Calculated properties

According to PBEsol, the (010) surface of monoclinic Ga$_3$PAsSb (Cm) (8.1 Å thick film) has an average nearest-neighbor distance of 2.405 Å, a vertical distance between the film's topmost and bottommost nuclei of 6.934 Å and a minimum distance between any two atoms of 2.320 Å. According to rSCAN, NbWO4 (P21/c) has an average DOS within approximately ±0.4 eV of the Fermi level of 0.919 states/eV per atom. According to PBE, a (110) thin film of CuY (ca. 7 Å thick) has a WF of 3.19 eV. At the PBEsol level, the (11-20) surface of rhombohedral Ti$_2$CO (R-3m) (6.0 Å thick film) shows an average DOS within approximately ±0.2 eV of the Fermi level of 0.570 states/eV per atom. At the rev-vdW-DF2 level, W substituting for Mo in MoO3-II (P21/m) (1 in 8) shows a calculated largest gap near E$_F$ of 1.662 eV and a calculated energy separation between the highest filled and lowest empty states of 1.662 eV. As measured, undoped MoO3 (orthorhombic alpha-MoO3, Pnma) has a band gap of 3.2 eV. At the CHGNet 0.3.0 (machine-learned potential) level, the (11-20) surface of delafossite copper indium oxide (R-3m) (8.4 Å thick film) shows a surface energy σ of 0.51 J/m2. At the PBE level, cubic ordered Na$_{1.75}$Li$_{0.25}$O (P-43m) shows an ω$_{max}$(Γ) of the simulation cell of 372.4 cm⁻¹. At the r²SCAN level, a neutral N interstitial defect (N$_{i}$) in half-Heusler BiNiY (vs. pure elements, 24 atoms/cell) (remark: doubtful: it includes the strain energy of another functional's geometry) shows a ΔE$_f$ of 1.68 eV. According to optB88-vdW, monoclinic Al$_5$Co$_4$Nb$_2$Ti (Pm) has an average DOS within approximately ±0.4 eV of the Fermi level of 0.786 states/eV per atom. According to PBE, a neutral Li monovacancy (V$_{Li}$) in ferroelectric LN (R3c) (vs. pure elements, 40 atoms/cell) has a ΔE$_f$ of 5.02 eV. At the PBE level, the (0001) surface of hexagonal ScLa$_3$ (P6$_3$/mmc) (5.7 Å thick film) shows an average DOS within approximately ±0.2 eV of the Fermi level of 1.654 states/eV per atom. At the r²SCAN level, SnO2 (P42/nmc) shows an ω$_{max}$(Γ) of the simulation cell of 736.0 cm⁻¹. At the LDA level, monoclinic Cd$_3$AlMg$_3$ (Cm) shows a density of 5.272 g/cm^3, an average nearest-neighbor distance of 2.933 Å, an a-axis length of 9.638 Å, a length of lattice vector b of 3.115 Å, a lattice constant c of 9.202 Å and a β (conventional cell) of 94.61 °. At the PET-OMAD-S (machine-learned potential) level, Pb3Cd2S3Te2 (R3m) shows an elastic stiffness coefficient c$_{44}$ of 27.60 GPa, a ν$_{VRH}$ of 0.339, a longitudinal acoustic velocity (polycrystalline average) of 3.286 km/s, a speed of sound (shear waves, polycrystal) of 1.621 km/s and a θ$_D$ from elastic constants of 182.9 K. At the PBE+D3(BJ) level, O3I (P-1) shows an a-axis length of 5.105 Å, a length of lattice vector b of 6.796 Å, a lattice constant c of 6.846 Å, a density of 5.182 g/cm^3, an average nearest-neighbor distance of 1.868 Å and an average interlayer spacing of 4.871 Å. As measured, O3I (P-1) has a = 5.006, b = 6.741, c = 6.795 Å (on the paper's own axes). At the r2SCAN+D4 level, a neutral Mg monovacancy (V$_{Mg}$) (next to 4 S) in monoclinic ordered Mg$_{0.4}$Zn$_{0.6}$S$_{0.8}$Se$_{0.2}$ (Cm) (30-atom simulation cell) (remark: doubtful: the moment doesn't fit the electron count, so bands are partly filled on this k-mesh) shows a net spin magnetisation per cell of 1.752 μ_B and a highest spin magnetic moment among all atomic sites of 0.234 μ_B.